Measurements on unstrained HfSe2 (1T, P-3m1) find a smallest direct gap of 2.02 eV (reflectivity).
Task: estimate the PBE+rVV10L result for 1T-HfSe2 ((0001) biaxial strain, ε = +3%).
Answer: theoretical smallest direct gap 1.319 eV

Task: estimate the DFT (PBE) result for monoclinic LiBiHf2O6 (C2/m, No. 12).
Answer: hole mass (harmonic mean over directions) 2.132 m_e